Calculations on NbMo3Te8 in Pm with PBE+D3(BJ) yield a ΔH_f of -0.30 eV/atom.

In the lab, Ba4Bi3 (I-43d) shows a volume of 41.94 Å³/atom (diffraction). Calculations on cubic Ba4Bi3 in I-43d with vdW-DF-C09 yield a V/N of 41.1 Å³/atom.

In experiments on unstrained SiC (6H, P63mc), the electron mass is 0.61 m_e. Calculations on 6H-SiC ((0001) plane strained biaxially by -2%) with PBEsol yield a CBM effective mass of 0.62 m_e.

Calculations on trigonal MgZnO2 in P3m1 with AM05 yield a Hill-averaged shear modulus G_H of 41.92 GPa, an isotropic Young's modulus in the Voigt–Reuss–Hill (VRH) scheme of 113.4 GPa, a C11 of 205.1 GPa, a C12 of 118.1 GPa and a C13 of 99.15 GPa.

As measured, InP (F-43m) has a volume of 25.41 Å³/atom (diffraction). With PBE, we obtain for wurtzite InP in P63mc a V/N of 26.3 Å³/atom.

Calculations on orthorhombic Ag6GaSb in Pmm2 with SevenNet-l3i5 (machine-learned potential) yield a Hill-averaged shear modulus G_H of 9.86 GPa, an isotropic Young's modulus in the Voigt–Reuss–Hill (VRH) scheme of 28.41 GPa, a Hill-averaged Poisson ratio of 0.441, a longitudinal sound velocity v_l (polycrystalline) of 3.182 km/s, a polycrystalline shear wave velocity of 1.034 km/s and a Debye temperature from elastic wave velocities of 131.6 K.

Calculations on Mg3Zn2O5 in R-3m with PBE yield a CBM effective mass of 0.30 m_e.

Calculations on orthorhombic Ni4GeSi3 in Cmc21 with PET-OMat-S (machine-learned potential) (remark: doubtful: it relaxed to a cell whose proportions differ from the given one's by over 8%) yield a bulk modulus K of 155 GPa.

With RPBE, we obtain for orthorhombic Ta2AsP in Imm2 (uniaxially strained by +1% along [010]) a D(E) averaged from about 0.2 eV below to about 0.2 eV above E_F of 0.139 states/eV per atom.

Calculations on trigonal InAlP2 in P3m1 with MS2 yield a directionally averaged hole effective mass (harmonic mean) of 0.336 m_e.

With PET-MAD-S 1.6 (machine-learned potential), we obtain for trigonal YGaAl2N4 in P3m1 (remark: doubtful: the cell is unstable against strain in DFT) a C11 of 284.5 GPa, a C12 of 96.01 GPa, a C13 of 107.4 GPa, a C33 of 307.3 GPa and a C44 of -33.50 GPa.

With WC, we obtain for tetragonal HfCoNiSi2 in I-4m2 ((001) plane strained biaxially by -2.4%) a D(E) averaged from about 0.2 eV below to about 0.2 eV above E_F of 0.677 states/eV per atom.

With PBE, we obtain for WSiO4 in I-4m2 a D(E) averaged from about 0.2 eV below to about 0.2 eV above E_F of 0.482 states/eV per atom.

Calculations on tetragonal CaNbO2S in P4/mmm with LDA yield a bulk modulus K of 151 GPa.

Calculations on monoclinic Ti4CN3 in C2/m ((001) plane strained biaxially by +1.2%) with PBEsol yield a lattice constant a of 10.04 Å, a cell parameter along the b axis of 3.023 Å, a c of 5.144 Å, a density ρ of 5.305 g/cm³, an average nearest-neighbor distance ⟨d_NN⟩ of 2.105 Å and a minimum first-shell distance around N of 2.106 Å.

With PBE+D3(BJ), we obtain for InGaSSe in P3m1 (+1.5% biaxial strain in the (0001) plane) a strain-induced change in total energy of 3.106 meV per atom and a mean in-plane normal stress in the tension-positive convention of 1.361 GPa.